Computed values

At the r²SCAN level, Bi2 O12 Si3 Sm2 in I2₁3 (remark: 4f levels left out) shows a calculated bandgap of 4.9 eV.

According to HSE, InI (indium(I) iodide) in Pm3̄m has a calculated bandgap of 1.2 eV.

At the HSE level, Al1 Sb1 Te1 Zn1 in Pmn2₁ shows a calculated bandgap of 2.2 eV.

At the HSE level, defect chalcopyrite cadmium thioaluminate shows a calculated bandgap of 3.9 eV. Measurements on it find a band gap of 3.94 eV (single crystal, 85 K, transmittance and reflectance).

At the HSE level, Ba3Ge2O4Te3 in R3m shows a calculated bandgap of 2.1 eV. Measurements on it find a band gap of 2.08 eV (trigonal).

At the G0W0 with spin-orbit coupling level, niobium vanadium oxide (NbVO₅) in P4 shows a calculated bandgap of 3.5 eV.

At the HSE level, TeI₂ (tellurium diiodide) in C2/m shows a calculated bandgap of 0.8 eV.

According to GW (G0W0@r2SCAN), Cl6 Cs2 Ge1 Zn1 in R3m has a calculated bandgap of 6.7 eV.

According to HSE, Ag2BeTe2 in P-4m2 has a calculated bandgap of 0.8 eV.

According to HSE, Bi1 Br1 Se3 Sn2 in Cm has a calculated bandgap of 0.8 eV.

At the HSE06+D3 level, gallium aluminum selenide (GaAlSe₃) in Cmc2₁ shows a calculated bandgap of 2.5 eV.

At the r²SCAN level, F5 H1 Li1 P1 in P1 shows a calculated bandgap of 8.6 eV.